DFT results

At the GGA-PBEsol level, titanium vanadium carbide (Ti₃V₃C₄) (P3m1) shows a ΔEf of -0.58 eV/atom.
At the rev-vdW-DF2 level, SnGeBi₄Te₈ (C2/m) shows a ΔEf of -0.22 eV/atom.
At the GGA-PBEsol level, TiPd₃SiGe (P6̄m2) shows a ΔEf of -0.51 eV/atom.
At the MACE-MPA-0+D3(BJ) (machine-learned potential) level, Y6UO12 (R-3) shows a ΔEf of -3.76 eV/atom.
At the OFR2 level, TaMoWReSe₈ (Pmm2) (remark: doubtful: it includes the strain energy of another functional's geometry) shows a ΔEf of -0.60 eV/atom.
According to rVV10, TiMo₃S₄Se₄ (P3m1) has a ΔEf of -0.85 eV/atom.
Measurements on Sc5Ga3 (P63/mcm) find a formation enthalpy of -475 kJ/mol (give or take 0.021, by high-temperature direct synthesis calorimetry). At the GGA-PBEsol level, Sc5Ga3 (P63/mcm) shows a ΔEf of -0.54 eV/atom.
At the GGA-PBEsol level, ZrRuCoGa (F-43m) shows a ΔEf of -0.53 eV/atom.